Calculated properties

| Compound | Space group | Case | Theory | Remark | Result | measured |
|---|---|---|---|---|---|---|
| MgInAlO4 | R3m | at 3 GPa | GGA-PBE | - | lattice constant a 3.296 Å; lattice constant c 25.24 Å; density 4.827 g/cm³; mean distance to the nearest neighbour 1.948 Å; shortest distance from Al to its first shell of neighbours 1.861 Å; longest distance from Al to its first shell of neighbours 1.903 Å | - |
| rock salt chromium(III) nitride | - | - | DFT-LDA | not the ground state | density of states within about 0.2 eV of the Fermi level 0.844 states/eV per atom; mean Fermi velocity 3.443 10⁵ m/s; spin polarisation near the Fermi level 16.11 %; shear modulus (Hill average) 122.0 GPa; Young's modulus (Hill average) 327.5 GPa; elastic constant C12 195.2 GPa | Young's modulus 400 GPa (298 K) |
| Y2SiWO8 | I-4, No. 82 | +1% strain applied along the [001] axis | GGA-PBEsol | - | lattice constant a 5.017 Å; lattice constant c 10.99 Å; density 6.212 g/cm³; mean distance to the nearest neighbour 1.831 Å; shortest distance from Y to its first shell of neighbours 2.266 Å; longest distance from Y to its first shell of neighbours 2.433 Å | - |
| SnSi3O8 | Immm, No. 71 | - | r2SCAN meta-GGA | - | volume 8.9 Å³/atom | - |
| Ni2CuSn | F-43m, No. 216 | - | revPBE | - | energy of formation -0.04 eV/atom | - |
| 2H-WTe2 | P63/mmc | - | rVV10 | - | elastic constant C33 50.10 GPa; elastic constant C44 16.25 GPa; Poisson's ratio (Hill average) 0.218 | - |
| Ni3Fe | Fm-3m, No. 225 | - | GGA-PBE | - | volume 11.2 Å³/atom | Ni3Fe (Pm-3m): volume 11.14 Å³/atom (diffraction) |
| PrRu3B2 | P6/mmm, No. 191 | (0001)-plane biaxial strain: -1% | GGA-PBEsol | - | net moment 0.02 μB/atom | - |
| PtNiSi2 | Pmc21, No. 26 | +2.4% strain applied along the [010] axis | CHGNet 0.3.0 (machine-learned potential) | - | volume 13.9 Å³/atom | - |
| MgNi4S6 | R-3, No. 148 | - | WC | doubtful: it includes the strain energy of another functional's geometry | energy of formation -0.49 eV/atom | - |
| PbAl2Te4 | I422, No. 97 | - | GGA-PBEsol | - | lowest optical phonon at the zone centre (negative if imaginary) -27.55 cm⁻¹ | - |
| soda niter (NaNO3) | - | at a pressure of 2 GPa | DFT-LDA | without LO-TO splitting | top optical phonon 1450 cm-1 | NaNO3 (R-3c): highest zone-centre phonon 1384 cm⁻¹ (powder, film, micro-Raman) |
| Cs2LiInCl6 | P4/mmm | +1.6% biaxial strain in the (001) plane | MACE-MPA-0 (machine-learned potential) | - | volume 32.5 Å³/atom | unstrained Cs2LiInCl6 (R-3m): volume 28.02 Å³/atom (diffraction) |
| SrIn4 | I4/mmm | - | GGA-PBE | doubtful | density of states within about 0.2 eV of the Fermi level 0.270 states/eV per atom | - |
| NbTi2MoN4 | P4/mmm, No. 123 | at a pressure of 8 GPa | GGA-PBEsol | - | lattice constant a 3.004 Å; lattice constant c 8.469 Å; density 7.402 g/cm³; mean distance to the nearest neighbour 2.100 Å; shortest distance from Ti to its first shell of neighbours 2.072 Å; longest distance from Ti to its first shell of neighbours 2.163 Å | - |
| HfTi2N3 | P-3m1, No. 164 | - | GGA-PBEsol | - | volume 10.0 Å³/atom | - |
| Hf3MoN2 | Amm2, No. 38 | - | GGA-PBEsol | - | density of states within about 0.2 eV of the Fermi level 0.487 states/eV per atom | - |
| Ga2InSbAs2 | P3m1, No. 156 | - | vdW-DF-C09 | - | elastic constant C44 23.84 GPa; Poisson's ratio (Hill average) 0.274; Vickers hardness (empirical estimate) 4.230 GPa; longitudinal speed of sound in a polycrystal 4.106 km/s; transverse speed of sound in a polycrystal 2.291 km/s; elastic Debye temperature 252.3 K | - |
| MgZnO2 | P-4m2, No. 115 | under +5.4% shear between [110] and [001] | PET-OMat-S (machine-learned potential) | without LO-TO splitting | top optical phonon 592 cm-1 | - |
| rutile niobium(IV) oxide | - | - | r2SCAN meta-GGA | - | lowest optical phonon at the zone centre (negative if imaginary) 103.4 cm⁻¹ | - |
| Al6Sb5Bi | P-4m2 | - | r2SCAN meta-GGA | - | hole mass (harmonic mean over directions) 0.180 m_e | - |
| CdHg3Se4 | P-43m, No. 215 | (001)-plane biaxial strain: -0.5% | DFT-LDA | - | volume 27.9 Å³/atom | - |
| Ga2AlBAs4 | P3m1, No. 156 | -1.5% strain applied along the [1-100] axis | r2SCAN+D3(BJ) | - | theoretical smallest direct gap 0.217 eV | - |
| GaAlN2 | P3m1, No. 156 | - | r2SCAN meta-GGA | - | density 4.752 g/cm³; mean distance to the nearest neighbour 1.906 Å; lattice constant a 3.143 Å; lattice constant c 5.093 Å; shortest distance from Ga to another atom 1.932 Å | - |